Calculated properties

Task: estimate the hybrid DFT (HSE06) result for MnAsSeS3 in P-1.
Answer: calculated band gap 0.00 eV

Task: estimate the rVV10 result for a 2D slab of Mo3S5Te in Cm (2-layer slab).
Answer: calculated band gap 0.62 eV

Task: estimate the hybrid DFT (HSE06) result for Nb3WC4 in R-3m.
Answer: calculated band gap 0.00 eV

Task: estimate the hybrid DFT (HSE06) result for the (001) surface of AgInBi in Immm (17.6 Å film).
Answer: calculated band gap 0.00 eV

Q: What does PBEsol+DMFT give for the (010) monoclinic wolframite scandium niobate surface (5.7-Å-thick slab)?
A: The calculated band gap is 5.20 eV.
In the lab, bulk ScNbO4 (monoclinic wolframite-type, P2/c) shows a band gap of 4.8 eV (powder, UV-vis diffuse reflectance).

Q: What does SOGGA11 give for YGa3Cu4O8 in C2/m?
A: The calculated band gap is 0.94 eV.

Q: What does hybrid DFT (HSE06) give for CsSnBiI5Br in Cc?
A: The calculated band gap is 2.72 eV.

Q: What does DFT-PBEsol give for MnFe3B4 in Pc?
A: The calculated band gap is 0.00 eV.

Q: What does hybrid DFT (HSE06) give for the (010) CaBiS2Br surface in C2/m (8.0-Å-thick slab)?
A: The calculated band gap is 3.05 eV.

Q: What does DFT (LDA) give for a (110) slab of CdS (cadmium sulfide) in P42/mnm (7.5-Å-thick slab)?
A: The calculated band gap is 0.00 eV.
As measured, bulk CdS (P63mc) has a band gap of 2.58 eV (at 1.3 K).

Task: estimate the HSE03 result for the (0001) Mg3YSc3 surface in P63/m (5.2-Å-thick slab).
Answer: calculated band gap 0.00 eV

Q: What does DFT (LDA) give for Sr2PtCd3Ga4 in P-4m2?
A: The calculated band gap is 0.00 eV.

Task: estimate the hybrid DFT (HSE06) result for Zn2Hg3Se2Te3 in Cm.
Answer: calculated band gap 0.35 eV

Q: What does hybrid DFT (HSE06) give for the (100) Fe2TlSe2 surface in I4/mmm (7.2-Å-thick slab)?
A: The calculated band gap is 0.00 eV.

Task: estimate the DFT (r2SCAN) result for the (100) BaIr2Sn2 surface in I4/mmm (6.7-Å-thick slab).
Answer: calculated band gap 0.00 eV

Q: What does hybrid DFT (HSE06) give for the (10-10) Ga3As2Sb surface in P31m (18.5-Å-thick slab)?
A: The calculated band gap is 1.13 eV.

Task: estimate the DFT-PBEsol result for the (010) MgCd3HgTe5 surface in Cm (4.6-Å-thick slab).
Answer: calculated band gap 1.95 eV

Task: estimate the hybrid DFT (HSE06) result for a slab model of the (001) surface of La4GeSb (about 9 Å thick, orientation given in the ordered crystal's axes, with arsenic in place of the outermost antimony).
Answer: calculated band gap 0.00 eV

Task: estimate the r2SCAN+rVV10 result for Mo4S2Te5Se in Pm.
Answer: calculated band gap 0.75 eV

Q: What does DFT-PBEsol give for HfTaNb2Ni4Si8 in I4mm?
A: The calculated band gap is 0.00 eV.

Task: estimate the hybrid DFT (HSE06) result for the (11-20) Hf2CSn surface in R3m (6.6-Å-thick slab).
Answer: calculated band gap 0.00 eV

Q: What does hybrid DFT (HSE06) give for the (10-10) Au3Ag3Ga surface in P63/m (13.1-Å-thick slab)?
A: The calculated band gap is 0.00 eV.

Task: estimate the vdW-DF3-opt2 result for Hf2Ta2TeS3Se4 in Cm.
Answer: calculated band gap 0.00 eV

Task: estimate the HISS result for the (110) AgSnBi surface in I4mm (11.9-Å-thick slab).
Answer: calculated band gap 0.00 eV